* KNaAl2Te4 in I422, +3% uniaxial strain along [001]: rev-vdW-DF2 calculated lowest direct bandgap 1.413 eV
* Al₅BN₆ in R3, +1.2% strain applied along the [0001] axis: HSE06@PBE calculated lowest direct bandgap 5.761 eV
* Lu₂CdSe₄ in Fd3̄m, ε_biax = +1.5% in the (110) plane, all other strains zero: PBE calculated lowest direct bandgap 0.588 eV
* SnSSe in P2₁/m, ε_biax = +1.6% in the (100) plane: LDA calculated lowest direct bandgap 0.682 eV
* Mg₂PBr in R3m: PBE0 calculated lowest direct bandgap 1.860 eV
* K₃Cl₂Br in P6̄m2: PBE+D3(BJ) calculated lowest direct bandgap 4.435 eV
* NaCl-type rubidium iodide: PBE+SOC calculated lowest direct bandgap 3.535 eV [experiment: band gap = 6.1 eV (rocksalt)]
* niobium pentoxide in I4/mmm, at a pressure of 7.5 GPa: HSE06@PBE calculated lowest direct bandgap 3.046 eV [experiment: Nb2O5 (orthorhombic T-phase, Pbam) at ambient pressure: band gap = 3.42 eV (powder, UV-vis spectroscopy)]
* otavite (cadmium carbonate): MS2 calculated lowest direct bandgap 4.014 eV
* K₂Zn₃P₂Br₂ in Ima2: HSE06@PBE calculated lowest direct bandgap 3.048 eV
* K₅AgS₃ in P6̄2m, ε_biax = +1.5% in the (0001) plane, all other strains zero: HSE06@PBE calculated lowest direct bandgap 2.093 eV
* rutile TiO2 in P42/mnm: PBEsol calculated lowest direct bandgap 1.806 eV [experiment: smallest direct gap = 3.2 eV (rutile)]
* SrSnBr₄ in P4/nmm: PBE0@PBE calculated lowest direct bandgap 4.423 eV
* MoW₂O₉ in Cmmm, +1.5% strain applied along the [001] axis: PBE0 calculated lowest direct bandgap 2.756 eV
* cubic perovskite lanthanum aluminate, ε_biax = +4.5% in the (111) plane, all other strains zero: GW (G₀W₀@PBE) calculated lowest direct bandgap 4.527 eV [experiment: unstrained LaAlO3 (R-3c): band gap = 5.6 eV (single crystal, optical measurement)]
* Ca₂BiTaO₆ in P2₁/c, at a pressure of 4 GPa: PBE calculated lowest direct bandgap 0.464 eV
* TiSi₂O₆ in C2, ε_biax = +1.5% in the (001) plane: LDA calculated lowest direct bandgap 4.420 eV
* w-boron nitride, -1% strain applied along the [112̄0] axis: PBE+D3(BJ) calculated lowest direct bandgap 8.284 eV [experiment: BN (hexagonal layered, P63/mmc): smallest direct gap = 6.36 eV (film, 300 K, photocurrent excitation spectroscopy)]
* cubic cesium germanium bromide: PBEsol calculated lowest direct bandgap 0.380 eV
* antimony tribromide in C2/m: r2SCAN+D4 calculated lowest direct bandgap 2.476 eV
* Al₂InGaO₆ in R3: HSE06@PBE calculated lowest direct bandgap 5.032 eV
* M'-type yttrium tantalate, ε_biax = -2.25% in the (001) plane: HSE06 calculated lowest direct bandgap 6.034 eV [experiment: unstrained YTaO4 (C2/c): optical gap = 5.0 eV (single crystal, absorption edge from Tauc plots of polarized transmittance)]
* PbMgS₂ in R3m: PBEsol calculated lowest direct bandgap 1.625 eV
* Ba2SrTi3O9 in P-3m1: HSE06 calculated lowest direct bandgap 3.410 eV